DFT results

RuPdSi₄ (R3̄m), Ga dopant on a Si site (Ga_Si) (10-fold site), 1 in 16 by DFT (PBE) → density of states within about 0.4 eV of the Fermi level 0.393 states/eV per atom
(1 0 0)-oriented LaCuOSe surface (P4/nmm), 6.0 Å film by r2SCAN meta-GGA → mean distance to the nearest neighbour 2.330 Å, distance between the film's outermost nuclei 4.384 Å, shortest distance between two atoms 2.253 Å
ordered Mg₀.₅Zn₀.₅Se (P3m1) by DFT (PBE) → bulk modulus 50 GPa
ordered Hf₀.₇₅Zr₀.₂₅Se₂ (P3̄m1), ultrathin sheet, 1 layer by PBE+D3(BJ) → formation energy -1.23 eV/atom
V₂O₅, film, in (010) orientation,, about 12 Å thick, with Se for the outermost O by DFT (PBEsol) → mean distance to the nearest neighbour 1.760 Å, height between the outermost atoms 11.92 Å, distance from a replaced site to the nearest atom of the rest of the film 2.343 Å
TaNbW₂S₂O₆ (Cm) by DFT (PBE) → calculated band gap 0.00 eV
bct Sn (I4/mmm) by LDA (VWN) → density of states within about 0.4 eV of the Fermi level 0.532 states/eV per atom
AlN, Sn dopant on an Al site (Sn_Al), 1 in 24 by HSE06 hybrid DFT → calculated widest gap near the Fermi level 3.743 eV, calculated gap between filled and empty levels 0.614 eV, net spin moment of the cell 0.988 μB, largest spin moment on one atom 0.185 μB; vs experimental value: undoped AlN (wurtzite, P63mc): band gap 6.2 eV (300 K, direct)
TaNbN2 (Cm), neutral Ta vacancy (site 1 of 2), 24-atom cell by DFT (PBE) → density of states within about 0.4 eV of the Fermi level 0.231 states/eV per atom
ZnSiN₂ (P2₁/c) by r2SCAN meta-GGA → volume 10.8 Å³/atom
(0001)-oriented α-Zr surface (P6₃/mmc), 7.7 Å film by DFT (PBEsol) → mean distance to the nearest neighbour 3.076 Å, distance between the film's outermost nuclei 4.933 Å, shortest distance between two atoms 3.076 Å
VSnS₃Se (P2₁/m), ultrathin sheet, 1 layer by PBE+D3(BJ) → net magnetic moment 0.14 μB/atom
(1 1 0)-oriented GaP surface, 7.8 Å film by MS2 (remark: doubtful: it includes the strain energy of another functional's geometry) → surface energy 0.87 J/m2; vs experimental value: surface energy 1.9 J/m² (zinc-blende, (110) face)
CaPdPb (P-62m) by SCAN → density of states within about 0.4 eV of the Fermi level 0.422 states/eV per atom
GeSSe, neutral S vacancy (V_S) in a sheet, 36-atom cell, from the pure elements by MACE-MPA-0 (machine-learned potential) → formation energy 0.38 eV
Ga₄Al₃As₇ (R3m), Sn dopant on an Al site (Sn_Al) (site 2 of 3), 1 in 9 by DFT (PBEsol) (remark: doubtful: it relaxed to a cell whose proportions differ from the given one's by over 8%) → substitution energy 1.59 eV
GeSi₂N₄ (Pm) by r2SCAN+D3(BJ)-ATM → mean electronic relative permittivity 4.259
Ta₂Nb₂C₃ (R3m), Mn dopant on a Nb site (Mn_Nb) (3-fold site), 1 in 8 by DFT (PBEsol) → substitution energy 1.25 eV
K₂Li₈TaNbO₁₀ (P1) by vdW-DF2 → calculated band gap 4.03 eV
MgSn₄GeO₆ (Pmm2), F dopant on an O site (F_O) (next to 2 Mg), 1 in 12 by r2SCAN+rVV10 → substitution energy -0.58 eV
(1 0 0)-oriented Hg₂ZnTeS₂ surface (Imm2), 4.3 Å film by HSE06 hybrid DFT → calculated band gap 2.51 eV
TiNbN₂ (I4₁/amd) by DFT (PBEsol) → formation energy -1.56 eV/atom
(1 1 0)-oriented ordered In₀.₅Al₀.₅N surface (I4̄2d), 10.0 Å film by rev-vdW-DF2 → calculated band gap 1.01 eV; vs experimental value: In0.5Al0.5N (alloy, wurtzite, P63mc): optical gap 2.56 eV (film, sputtered on sapphire, degenerate n-type 10^20-10^21 cm-3, Burstein-Moss shifted)
MgLa₆In (Cm) by PET-OMAD-S (machine-learned potential) (remark: without LO-TO splitting) → highest zone-center phonon frequency 180 cm-1
Cu2O (Pn-3m) by CHGNet 0.3.0 (machine-learned potential) → volume 13.1 Å³/atom; vs experimental value: volume 12.96 Å³/atom (diffraction)
sudburyite (PdSb) (P63/mmc), (10-10) surface, 14.3 Å film by DFT (PBE) (remark: doubtful) → density of states within about 0.2 eV of the Fermi level 0.506 states/eV per atom
TiWNi4 (C2/m), (100) surface, 15.4 Å film by revPBE → work function 4.36 eV
(101̄0)-oriented 2H-InAs surface, 3.7 Å film by PBE+D3(BJ) → electron affinity 3.62 eV; vs experimental value: InAs (cubic, F-43m): electron affinity 4.9 eV
SnGeO4 (Cmmm), (010) surface, 6.6 Å film by SevenNet-0 (machine-learned potential) → surface energy 0.81 J/m2
PbF₂, film, in (001) orientation,, about 8 Å thick by DFT-LDA → ionization energy 6.73 eV
(112̄0)-oriented ordered PbS₀.₇₅Se₀.₂₅ surface (R3̄m), 4.2 Å film by DFT (PBE) → ionization energy 4.80 eV
Ge4I5Br3, sheet by r2SCAN meta-GGA (remark: doubtful: it includes the strain energy of another functional's geometry) → energy of mixing from GeI2 and GeBr2 as such sheets 3.741 meV/atom